DFT results

Calculations on PbSi5N8 (R-3m) ((0001) in-plane biaxial strain of +1.5%) with SevenNet-l3i5 (machine-learned potential) yield a V/N of 9.9 Å³/atom.
With DFT (PBE), we obtain for KLaHf2O6 (Fm-3m) a V/N of 14.2 Å³/atom.
With EAM (force field), we obtain for CoNi (Fd-3m) a V/N of 11.6 Å³/atom.
Calculations on Ni (Fm-3m) (at 12 GPa) with r2SCAN meta-GGA yield a V/N of 10.0 Å³/atom. Experiment gives Ni (Fm-3m) at ambient pressure a volume of 10.94 Å³/atom (293 K, diffraction).
Calculations on ScInGa2O6 (R3) (P = 3 GPa) with DFT (PBEsol) yield a V/N of 10.7 Å³/atom.
With rSCAN, we obtain for AuCu3-type ScIn3 a V/N of 22.5 Å³/atom. Measurements on it find a volume of 22.18 Å³/atom (diffraction).
With DFT (PBE), we obtain for NiMn2Se4 (Fd-3m) (remark: doubtful) a V/N of 19.4 Å³/atom.
Calculations on RuRhAl2 (P4/mmm) (+2% axial strain in the [110] direction) with DFT (PBE) yield a V/N of 13.7 Å³/atom.
With DFT-LDA, we obtain for Ge4SSe3 (Pm) a V/N of 21.1 Å³/atom.
With MACE-MPA-0 (machine-learned potential), we obtain for La2ScYO6 (P4/mmm) a V/N of 14.9 Å³/atom.
With DFT (PBE), we obtain for ordered KTa0.5Nb0.5O3 (P4/mmm) a V/N of 13.0 Å³/atom.
With PBE+D3(BJ), we obtain for ordered SnS1.5Te0.5 (C2) (P = 1.5 GPa) a V/N of 27.3 Å³/atom.